Computed values

HfSe₂ (hafnium diselenide) [P6₃/mmc] by LAK (remark: doubtful: it includes the strain energy of another functional's geometry) => ΔE (vs. P21/c phase) 15.62 meV/atom
BaSr₂V₃O₉ [C222₁] by DFT-r2SCAN => max. atomic spin moment m_s 1.140 Bohr magnetons
rutile zinc fluoride, +1.6% axial strain in the [100] direction by DFT-PBEsol (remark: doubtful) => hole conductivity effective mass (directional harmonic mean) 3.035 m₀
AgAlO₂ (silver aluminate) [Pna2₁], (010) in-plane biaxial strain of +2.4%, no out-of-plane cell relaxation by DFT-PBEsol (remark: doubtful) => static dielectric constant ε_0 11.4
2H-AlCuO2 [P63/mmc], at 3 GPa by LDA (VWN) (remark: doubtful) => hole conductivity effective mass (directional harmonic mean) 4.508 m₀ [experiment: AlCuO2 (delafossite 3R, R-3m) at ambient pressure: hole mass = 0.9 m_e (single crystal, in the basal plane, 300 K, ARPES)]
fluorite-type strontium chloride [Fm3̄m] by GW (G0W0 from PBE) => calculated electronic band gap 7.73 eV [experiment: band gap = 7.5 eV (Cl K and L2)]
ScP2S4Br [P4/mmm] by SCAN (remark: doubtful: it includes the strain energy of another functional's geometry) => formation enthalpy -0.52 eV/atom
Au₄Ag₅Sn₃ [P3m1], under biaxial strain of +2.4% in the (0001) plane by DFT (LDA) => electronic DOS in a window of about ±0.4 eV centered on the Fermi energy 0.234 states/eV per atom
zinc blende cadmium oxide by DFT-PBE (remark: without LO-TO splitting) => maximum zone-center phonon frequency (no LO-TO splitting) 312 cm-1 [experiment: CdO (rocksalt, Fm-3m): highest zone-centre phonon = 262 cm⁻¹ (infrared measurements)]
CdSnO₂ [P4mm] by DFT (LDA) => calculated minimum direct energy gap 0.913 eV
normal spinel Zn2SnO4 [Fd-3m] by MACE-MPA-0 (machine-learned potential) => formation enthalpy -1.56 eV/atom
MgTaNbO₆ [P4₂nm] by DFT-PBEsol => mean atomic volume 11.4 Å³/atom